Computed values

1. rhombohedral BaSrPdAl (R3m): DFT (PBEsol) bulk modulus 20 GPa
2. BaPdSiGe2 (I4mm): MACE-MPA-0 (machine-learned potential) bulk modulus 65 GPa
3. cubic MgHfZn2 (Fm-3m): DFT (PBEsol) bulk modulus 93 GPa
4. rhombohedral RbNbCl6 (R-3): DFT (PBEsol) bulk modulus 11 GPa
5. trigonal SrMg5P4 (P-3m1): DFT (PBEsol) bulk modulus 60 GPa
6. hexagonal YCu4Ga6 (P-6m2): HSE06 hybrid DFT bulk modulus 92 GPa
7. Ti3Ir2NiSi3 (P-62m): r2SCAN meta-GGA bulk modulus 209 GPa
8. cubic Rb3SF (Pm-3m): DFT (PBEsol) bulk modulus 23 GPa
9. hexagonal InAl2C (P6_3/mmc): DFT (PBEsol) bulk modulus 106 GPa
10. monoclinic Al6P5As (C2): GFN1-xTB (tight binding) bulk modulus 70 GPa
11. orthorhombic LaGa4Al (Cmcm): DFT (PBEsol) bulk modulus 69 GPa
12. monoclinic lutetium disilicate (Lu2Si2O7) (P2_1/c): SevenNet-l3i5 (machine-learned potential) bulk modulus 144 GPa
13. trigonal Ba3Zr2PbO9 (P-3m1): MACE-MPA-0 (machine-learned potential) bulk modulus 132 GPa
14. Ba2SrTiAl2O9 (P-3m1): MACE-MPA-0 (machine-learned potential) bulk modulus 155 GPa
15. monoclinic MnPtSe3S (Pm): rev-vdW-DF2 bulk modulus 48 GPa
16. monoclinic YScTaNbO8 (P2): MACE-MPA-0 (machine-learned potential) bulk modulus 137 GPa
17. orthorhombic Mn4Cr3Ru (Pmmm): r2SCAN meta-GGA (remark: doubtful: the cell is unstable against strain in DFT) bulk modulus 106 GPa
18. trigonal BaMgO2 (P3_121): SevenNet-0 (machine-learned potential) bulk modulus 74 GPa
19. Hg2ZnSTe2 (I-4m2): DFT (PBEsol) bulk modulus 50 GPa
20. monoclinic In2ZrTe3 (C2/m): PET-OMat-S (machine-learned potential) bulk modulus 28 GPa
21. Mg6MnGa2 (P-62m): SevenNet-0 (machine-learned potential) (remark: not the ground state) bulk modulus 41 GPa
22. Zr5TiSi4 (P4/m): PET-OMAD-S (machine-learned potential) bulk modulus 121 GPa
23. face-centered cubic gold: r2SCAN meta-GGA bulk modulus 154 GPa [experiment: bulk modulus 167 GPa (fcc, ultrasonic)]
24. orthorhombic ZrTi3Fe4H4 (Fmm2): r2SCAN meta-GGA (remark: doubtful: the cells may be in different spin or electronic states, so their differences needn't come from the stated change) bulk modulus 187 GPa